Calculated properties

orthorhombic dicobalt germanide in Pnma, no. 62 by PBE => volume 12 Å³ per atom
trigonal W3MoCrN5 in P3m1, no. 156, uniaxial strain ε = -0.5% along [0001] by PBEsol => calculated bandgap energy 0.0 eV
chromium germanium telluride, two-dimensional (2D) nanosheet by HSE03 => E_vac − E_VBM 5.1 eV
tetragonal ordered Zr0.5Ti0.5O2 in P-4m2, no. 115, under 10 GPa by GW (G₀W₀@PBE) => calculated minimum vertical band gap 3.990 eV [measured: Zr0.5Ti0.5O2 (alloy, Pbcn) at ambient pressure: band gap 3.65 eV (diffuse reflectance at room temperature)]
orthorhombic Ti2Ta2NbVC6 in Amm2, no. 38, uniaxial strain ε = -3% along [001] by CHGNet 0.3.0 (machine-learned potential) => energy difference ΔE with respect to the unstrained lattice 8.396 meV/atom, σ (uniaxial, tension positive) -9.111 GPa
hexagonal Laves phase TiFe2, uniaxial strain ε = +3.6% along [0001] by r2SCAN (remark: doubtful) => average DOS within approximately ±0.4 eV of the Fermi level 0.654 states/eV per atom, degree of spin polarisation around EF -13.14 %, maximum local spin moment 2.464 Bohr magnetons [measured: TiFe2 (P63/mmc): ordered moment 1.4 μB (for Fe, the largest, on the 6h site, at 4 K)]
cubic ThLa in Pm-3m, no. 221 by PBEsol+U => average DOS within approximately ±0.2 eV of the Fermi level 2.044 states/eV per atom, average Fermi velocity 3.602 10⁵ m/s
Cu in Fm-3m by PBEsol (remark: doubtful) => elastic tensor component C11 205.9 GPa, Voigt-Reuss-Hill Poisson ratio ν_VRH 0.341, longitudinal wave velocity of the polycrystalline aggregate 5.125 km s⁻¹ [measured: C11 168.4 GPa (single crystal, 300 K), Poisson's ratio 0.343 (annealed), longitudinal speed of sound 4760 m/s (298 K, annealed)]
hexagonal La3In in P6_3/mmc, no. 194, -1.2% (10-10) biaxial strain by PET-OMat-S (machine-learned potential) => energy difference ΔE with respect to the unstrained lattice 1.325 meV/atom, avg. in-plane stress (+ = tension) -0.606 GPa
ScSbTe2Se, sheet by HSE06 (remark: doubtful) => E_vac − E_VBM 6.0 eV
cubic Rb3NaMg4F12 in Im-3m, no. 229, +1.5% (111) biaxial strain by PBE => energy difference ΔE with respect to the unstrained lattice 2.570 meV/atom, avg. in-plane stress (+ = tension) 1.985 GPa
1T-titanium diselenide, under 3 GPa by rev-vdW-DF2 => average DOS within approximately ±0.2 eV of the Fermi level 0.336 states/eV per atom, average Fermi velocity 4.222 10⁵ m/s
cubic rubidium selenide, under 4 GPa by GW (G₀W₀@LDA) => calculated bandgap energy 3.4 eV
cubic Ag6AsPO8 in P23, no. 195 by SevenNet-l3i5 (machine-learned potential) => volume 15 Å³ per atom
monoclinic HfZr2N3 in C2/m, no. 12, C2/m-ordered, unlike-pair fraction 44% by PET-OMAD-S (machine-learned potential) => Hill-averaged shear modulus GH 139.9 GPa, VRH Young's modulus 353.7 GPa, Voigt-Reuss-Hill Poisson ratio ν_VRH 0.265, longitudinal wave velocity of the polycrystalline aggregate 6.753 km s⁻¹, shear sound speed (polycrystalline) 3.821 km s⁻¹, ΘD (elastic) 558.2 K
orthorhombic Ba2CdHgS4 in Pmn2_1, no. 31 by MACE-MPA-0 (machine-learned potential) => bulk modulus B0 33 GPa
orthorhombic MgAg2 in Cmcm, no. 63 by PBEsol => largest Mg–ligand distance in the first coordination shell 3.086 Å
wurtzite aluminum phosphide by PBE => volume 21 Å³ per atom
rhombohedral Sc4YN5 in R-3m, no. 166 by r2SCAN => conduction-band effective mass 0.22 m₀
monoclinic AgInCl4 in C2/m, no. 12, +1.5% (100) biaxial strain by PBE+D3(BJ) => energy difference ΔE with respect to the unstrained lattice 1.769 meV/atom, avg. in-plane stress (+ = tension) 0.839 GPa
tetragonal CsKCdSe2 in P-4m2, no. 115 by LDA => bulk modulus B0 30 GPa
hexagonal silicon carbide in P6_3/mmc, no. 194, under 2 GPa by rev-vdW-DF2 => volumetric change -5.427 %
Pd in Cmcm by GFN1-xTB (tight binding) => total energy with respect to the face-centered cubic phase 82.85 meV/atom
tetragonal CdZrO2Br2 in P4mm, no. 99 by LDA => calculated minimum vertical band gap 1.209 eV
monoclinic GaAl3P2As2 in Pm, no. 6 by PBEsol => harmonic mean of the directional hole effective masses 0.256 m₀
MgScS2I in I-4m2, on the lattice of MgScSe2I by WC => calculated minimum vertical band gap 1.942 eV
WMoCo6 in P-6m2, +1% uniaxial strain along [0001] by PBE => magnetization M 0.2 Bohr magnetons per atom
monoclinic CoPd3Ge2Si2 in Pm, no. 6, under 6 GPa by r2SCAN => largest Si–ligand distance in the first coordination shell 2.668 Å, volumetric change -3.385 %
trigonal ordered WS1.25Se0.75 in P3m1, no. 156, (0001) plane strained biaxially by -3%, remaining dimensions unchanged by LDA => harmonic mean of the directional hole effective masses 1.035 m₀
tetragonal WRuN in P4/nmm, no. 129 by r2SCAN+SOC => calculated bandgap energy 0.0 eV
orthorhombic GaAl2Sb3 in Imm2, no. 44, uniaxial strain ε = -1% along [010] by AM05 (remark: doubtful) => conduction-band effective mass 0.05 m₀
monoclinic VNbAs2Cl2 in P2/m, no. 10, +2% (010) biaxial strain by PBEsol => largest Cl–ligand distance in the first coordination shell 2.500 Å, lattice strain perpendicular to the (010) planes -1.251 %